- TaNiAl2 (#119), (100) face, 7.5-Å-thick slab: PBE (remark: doubtful: it includes the strain energy of another functional's geometry) surface energy γ 1.89 J/m^2
- GaAl2N3, (010)-oriented film, ≈14-Å-thick layer, film plane {110} in the underlying cubic frame, outermost Al exchanged for In: LDA conduction band minimum below the vacuum level 4.52 eV
- ZrPtS2Se2 (#6): LDA (remark: doubtful: it includes the strain energy of another functional's geometry) ΔH_f -0.91 eV atom⁻¹
- WP2 (tungsten diphosphide) (#36), (010) face, 5.6-Å-thick slab: PBEsol work function Φ 5.05 eV
- Mo2Co (I4/mcm): PBEsol volume per atom 13.6 Å³ per atom
- Al2S3 (aluminium sulphide) (#167): r2SCAN ΔH_f -1.23 eV atom⁻¹; vs measured: Al2S3 (P61): formation enthalpy = -724 kJ/mol (single crystal, 298 K)
- VMoO5 (vanadyl molybdate) (#85): rVV10 volume per atom 13.3 Å³ per atom; vs measured: volume = 13.30 Å³/atom (diffraction)
- NbSeTe (Cm), neutral Se-on-Te antisite (site 1 of 3), 27-atom cell, from the pure elements: PBE (remark: doubtful: it includes the strain energy of another functional's geometry) energy of formation -0.96 eV